Simulation summary

With PBEsol, we obtain for the trigonal HfTa2C3 (10-10) surface (#164) (5.5 Å thin film) a surface energy σ of 4.10 J m-2.
With PBE, we obtain for orthorhombic KFe2S3 (#63) (remark: doubtful) a density of electronic states g(E) within roughly 0.4 eV on either side of the Fermi level of 0.667 states/eV per atom.
Calculations on the monoclinic NaAgH2F4 (010) surface (#12) (3.5 Å thin film) with PBEsol yield a film thickness (nucleus to nucleus) of 2.164 Å and a minimum distance between any two atoms of 1.075 Å.
With HSE06@PBE, we obtain for the rock-salt CsI (110) surface (11.1 Å thin film) an electron affinity χ of 1.49 eV. In experiments on CsI (Pm-3m), the electron affinity is 0.1 eV.
Calculations on Sb substituting for Se in Zn3SSeTe (P3m1) (1 in 4) with RPBE (remark: doubtful: the moment doesn't fit the electron count, so bands are partly filled on this k-mesh) yield a total magnetic moment per cell of 0.549 μB and a maximum local spin moment of 0.094 μB.
Calculations on the orthorhombic Ge3Si (010) surface (#44) (H-capped slab of thickness 13.1 Å) with r2SCAN+D3(BJ) yield a calculated bandgap of 0.74 eV.
With AM05, we obtain for orthorhombic La2YSe3 (#71) (remark: doubtful: it includes the strain energy of another functional's geometry) an energy of mixing ΔE_mix (reference states: LaSe and YSe, both in space group Fm-3m) of 10.74 meV per atom.
Calculations on a Ni substitutional on Co in cubic CoAl3 (#221) (11.1% Ni-doped) with PBEsol yield a density of electronic states g(E) within roughly 0.4 eV on either side of the Fermi level of 0.406 states/eV per atom.
With PBE, we obtain for trigonal Cs3KPt2C4 (#156) a mean atomic volume of 28.9 Å^3/atom.
With MS2, we obtain for ScIn3N4 (Pm-3m) an arithmetic mean of the Voigt and Reuss shear moduli of 108.5 GPa, a Hill Young's modulus E_H of 272.2 GPa, an energy of mixing ΔE_mix (reference states: InN and ScN, both in space group Fm-3m) of 41.25 meV per atom, a Poisson's ratio (Hill) of 0.254, a longitudinal acoustic velocity (polycrystalline average) of 6.627 km s⁻¹ and an aggregate shear-wave velocity V_S of 3.804 km s⁻¹.
Calculations on tetragonal In3Al2P5 (#119) with PET-OMAD-S (machine-learned potential) yield an arithmetic mean of the Voigt and Reuss shear moduli of 34.37 GPa, a Hill Young's modulus E_H of 88.96 GPa, a C11 of 126.1 GPa, a C12 of 34.06 GPa, a C13 of 56.85 GPa and a C33 of 101.2 GPa.
Calculations on the monoclinic Y2HfSiO7 (010) surface (#8) (4.6 Å thin film) with HSE06@PBE yield an ionization potential of 6.06 eV.
With HSE06@PBE, we obtain for a Ge substitutional on Zr in rutile-type ZrO2 (on 1 of 8 sublattice sites) a calculated width of the largest electronic gap close to E_F of 4.631 eV and a calculated energy separation between the highest filled and lowest empty states of 4.631 eV. In the lab, undoped ZrO2 (phase not stated) shows a band gap of 5.8 eV.
Calculations on neutral Li in an interstitial position in monoclinic MgCdZn2O4 (#6) (vs. pure elements, 32 atoms/cell) with AM05 (remark: doubtful: it includes the strain energy of another functional's geometry) yield an E_f of -0.35 eV.
With PBEsol, we obtain for the (100) surface of Ga2AlP3 (Imm2) (5.8 Å film) an ionization potential of 5.50 eV.
Calculations on a neutral K monovacancy in rhombohedral KBe2BO3F2 (#155) (36-site supercell) with HSE06 yield a calculated width of the largest electronic gap close to E_F of 8.065 eV, a calculated energy separation between the highest filled and lowest empty states of 0.000 eV, a total magnetic moment per cell of 1 μB and a maximum local spin moment of 0.139 μB. Experimentally, undoped KBe2BO3F2 (R32) has an optical gap of 8.43 eV (UV absorption edge).
With PBEsol, we obtain for orthorhombic ZrSnGeSiO8 (#44) a formation energy per atom of -2.31 eV per atom.
With PBEsol, we obtain for HgAlInSe4 (C2) a unit cell dimension a of 8.346 Å, a b lattice parameter of 10.91 Å, a lattice constant c of 5.902 Å, a ρ_calc of 5.753 g/cm3, a nearest-neighbor distance averaged over all atoms of 2.474 Å and an average nearest-neighbor distance around In (CN = 4) of 2.603 Å.
Calculations on tetragonal TaSTe (#119) with RPBE (remark: doubtful) yield a density of electronic states g(E) within roughly 0.4 eV on either side of the Fermi level of 0.644 states/eV per atom.
With PBEsol, we obtain for a neutral Pb monovacancy (site 2 of 2) in monoclinic Pb4SnTe5 (#12) (30-site supercell) a calculated width of the largest electronic gap close to E_F of 0.577 eV and a calculated energy separation between the highest filled and lowest empty states of 0.000 eV. Measurements on Pb0.8Sn0.2Te (alloy, Fm-3m) find a band gap of 0.21 eV (300 K, p-type, near-surface region, from extrapolation of capacitance curve, electrolyte capacitance-voltage).
With r²SCAN, we obtain for hexagonal AuBeSb (#186) a density of electronic states g(E) within roughly 0.2 eV on either side of the Fermi level of 0.108 states/eV per atom.
With HSE06@PBE, we obtain for a 2D sheet of Pb8SeS7 an ionization potential of 4.83 eV.
With PBEsol, we obtain for triclinic CaMg5W2O12 (#2) a formation energy per atom of -2.61 eV per atom.
With PBE0@PBE, we obtain for a S substitutional on Se (next to 1 Mg and 3 Y) in tetragonal Y4MgZnSe8 (#119) (on 1 of 16 sublattice sites) a calculated width of the largest electronic gap close to E_F of 2.304 eV and a calculated energy separation between the highest filled and lowest empty states of 2.304 eV.
Calculations on the monoclinic RuNiGeSi (001) surface (#4) (4.8 Å thin film) with PBE yield a nearest-neighbor distance averaged over all atoms of 2.333 Å, a film thickness (nucleus to nucleus) of 3.746 Å and a minimum distance between any two atoms of 2.265 Å.
With r²SCAN, we obtain for orthorhombic Th2FeReB8 (#38) a total magnetic moment per atom of 0.21 Bohr magnetons per atom.
With PBEsol, we obtain for orthorhombic In3PSb2 (#44) a unit cell dimension a of 4.458 Å, a b lattice parameter of 13.38 Å, a lattice constant c of 6.290 Å, a ρ_calc of 5.478 g/cm3, a nearest-neighbor distance averaged over all atoms of 2.643 Å and a minimum distance between any two atoms of 2.550 Å.
Calculations on an In substitutional on Ag in trigonal AgCuAl3 (#156) (on 1 of 6 sublattice sites) with r²SCAN yield a density of electronic states g(E) within roughly 0.4 eV on either side of the Fermi level of 0.288 states/eV per atom.
Calculations on hexagonal HfSeTe (#187) (with -0.5% equibiaxial strain applied parallel to (0001)) with WC yield a density of electronic states g(E) within roughly 0.4 eV on either side of the Fermi level of 0.459 states/eV per atom.
Calculations on the (11-20) surface of In2AlAs2Sb (P3m1) (8.6 Å film) with PBE yield a calculated bandgap of 0.99 eV.
With PET-OMAD-S (machine-learned potential), we obtain for orthorhombic tridymite (SiO2) (#20) a mean atomic volume of 15.3 Å^3/atom. When SiO2 (C2221) is measured, the volume is 15.08 Å³/atom (diffraction).
With PBEsol+D3, we obtain for tetragonal Li2CuAgS2 (#115) a mean atomic volume of 15.3 Å^3/atom.